Calculated properties

Within TASK, Mg8 Se1 Te7 (Fmm2) ((100) plane strained biaxially by -0.75%) is found to have a hole effective mass m$_h$* harmonically averaged over directions of 0.596 m₀.
Within rVV10, C1 Te2 (Pbcn) (under 0.5 GPa) is found to have a hole effective mass m$_h$* harmonically averaged over directions of 0.253 m₀.
Ag2 Hf1 O6 Te1 (R3) was studied in MGGAC (remark: doubtful), where its hole effective mass m$_h$* harmonically averaged over directions equals 2.557 m₀.
Within mBJ, Cd1 O6 Sr2 U1 (Fm-3m) (remark: doubtful) is found to have a hole effective mass m$_h$* harmonically averaged over directions of 1.220 m₀.
Within WC, wolframite-type InTaO$_4$ is found to have a hole effective mass m$_h$* harmonically averaged over directions of 2.016 m₀.
Within DFT-PBEsol, Li2HgSnS2Se2 (Fmm2) is found to have a hole effective mass m$_h$* harmonically averaged over directions of 0.408 m₀, a Voigt–Reuss–Hill shear modulus of 13.89 GPa, a modulus of elasticity (Hill average) of 37.00 GPa, a VRH Poisson's ratio of 0.332 and an isotropic aggregate V$_P$ of 3.383 km s⁻¹.
Within DFT-r2SCAN, cubic double perovskite Ba$_2$BiTaO$_6$ (under 5 GPa) is found to have a hole effective mass m$_h$* harmonically averaged over directions of 0.350 m₀.
Within DFT-r2SCAN, Bi1 Hf1 K1 O6 Ti1 (F-43m) (remark: doubtful) is found to have a hole effective mass m$_h$* harmonically averaged over directions of 1.532 m₀.
Within DFT-r2SCAN, Hg1 O2 Zn1 (R-3m) ((10-10) plane strained biaxially by -0.8%) (remark: doubtful: a label or description may not fit the structure that was computed) is found to have a hole effective mass m$_h$* harmonically averaged over directions of 1.185 m₀, an energy relative to the unstrained structure of 0.670 meV/atom and an average in-plane stress (tensile positive) of -1.162 GPa.
C1 O2 (Pa-3) was studied in HSE06+D3 (remark: doubtful), where its hole effective mass m$_h$* harmonically averaged over directions equals 5.124 m₀.
NiZnCl6 (R-3) was studied in DFT-PBEsol, where its hole effective mass m$_h$* harmonically averaged over directions equals 1.163 m₀.
Cd3 Pb1 Se1 Te3 (Pmm2) ((001) plane strained biaxially by +1%) was studied in DFT-PBEsol (remark: doubtful), where its hole effective mass m$_h$* harmonically averaged over directions equals 0.765 m₀.
Within r2SCAN+D3(BJ), C$_5$H$_7$N$_{11}$O$_6$ (P-1) (under 2 GPa) (remark: doubtful) is found to have a hole effective mass m$_h$* harmonically averaged over directions of 9.009 m₀.
Within r2SCAN+D3(BJ), C14H18Ag2Cl4N2 (C2/m) (+1.5% biaxial strain in the (001) plane) (remark: doubtful) is found to have a hole effective mass m$_h$* harmonically averaged over directions of 3.128 m₀.
F5 Ge1 K2 Na1 O1 (I4mm) ((110)-plane biaxial strain: +2.25%, cell clamped out of plane) was studied in DFT-r2SCAN, where its hole effective mass m$_h$* harmonically averaged over directions equals 2.853 m₀, its energy relative to the unstrained structure equals 3.473 meV/atom and its average in-plane stress (tensile positive) equals 2.177 GPa.
C$_{24}$H$_{28}$N$_2$O$_4$ (C2/c) (under 2 GPa) was studied in vdW-DF-cx, where its hole effective mass m$_h$* harmonically averaged over directions equals 2.518 m₀.
Within WC, Na2 Se4 Sn1 Zn1 (I-42m) (under 2 GPa) is found to have a hole effective mass m$_h$* harmonically averaged over directions of 0.541 m₀.
Within rev-vdW-DF2, C5 P4 (R3c) is found to have a hole effective mass m$_h$* harmonically averaged over directions of 1.256 m₀, a Voigt–Reuss–Hill shear modulus of 4.25 GPa, a modulus of elasticity (Hill average) of 10.53 GPa, an elastic constant C$_{11}$ of 10.82 GPa and an elastic constant C$_{12}$ of 5.65 GPa.
HfGeO4 (C2/m) was studied in DFT-r2SCAN, where its hole effective mass m$_h$* harmonically averaged over directions equals 2.301 m₀ and its optical transition energy (median) equals 10.07 eV.
cassiterite (SnO$_2$) was studied in DFT-PBEsol, where its hole effective mass m$_h$* harmonically averaged over directions equals 1.435 m₀.
Within DFT-r2SCAN, Cs3KAg2Sb2 (Pm) is found to have a hole effective mass m$_h$* harmonically averaged over directions of 1.829 m₀, a Voigt–Reuss–Hill shear modulus of 6.20 GPa, a modulus of elasticity (Hill average) of 16.47 GPa, a VRH Poisson's ratio of 0.328 and an isotropic aggregate V$_P$ of 2.299 km s⁻¹.
As2 Cd1 (Pna2$_1$) was studied in DFT-PBEsol (remark: doubtful), where its hole effective mass m$_h$* harmonically averaged over directions equals 0.392 m₀. Measurements on As2 Cd1 (tetragonal, I4122) find a hole mass of 0.346 m_e (single crystal, transverse, cyclotron resonance).
N5 O2 Ta2 Y3 (I4/mmm) was studied in DFT-PBEsol, where its hole effective mass m$_h$* harmonically averaged over directions equals 0.161 m₀.
Within DFT-PBEsol, Be4CdSe2Te3 (R3m) is found to have a hole effective mass m$_h$* harmonically averaged over directions of 0.309 m₀.
Within r2SCAN+D3(BJ), C2HCl5 (Pnma) (at 2 GPa) is found to have a hole effective mass m$_h$* harmonically averaged over directions of 2.556 m₀.
Within DFT-r2SCAN, Fe1 Si2 (Cmce) is found to have a hole effective mass m$_h$* harmonically averaged over directions of 0.258 m₀. In experiments on it, the hole mass is 0.9 m_e (multi-band fit to Udono's measured conductivity).
C4 Cl3 Co1 Ge1 O4 (R3) (under 1 GPa) was studied in rev-vdW-DF2 (remark: doubtful), where its hole effective mass m$_h$* harmonically averaged over directions equals 6.853 m₀.
Within WC, Ni2In-type BaF$_2$ (under 8 GPa) is found to have a hole effective mass m$_h$* harmonically averaged over directions of 2.026 m₀ and an optical transition energy (median) of 12.75 eV.
Within BLYP, Tl2SnSeTe (P21/m) is found to have a hole effective mass m$_h$* harmonically averaged over directions of 0.235 m₀.
As4 S3 Te3 (Cm) ((001)-plane biaxial strain: +2.4%, cell clamped out of plane) was studied in rev-vdW-DF2, where its hole effective mass m$_h$* harmonically averaged over directions equals 0.816 m₀, its energy relative to the unstrained structure equals 6.639 meV/atom and its average in-plane stress (tensile positive) equals 1.699 GPa.
Within mBJ, Ca3Se2S (Pm) is found to have a hole effective mass m$_h$* harmonically averaged over directions of 0.695 m₀.
Ca2MnO3 (Immm) (+2.4% uniaxial strain along [010]) was studied in DFT-PBEsol (remark: doubtful), where its hole effective mass m$_h$* harmonically averaged over directions equals 5.529 m₀.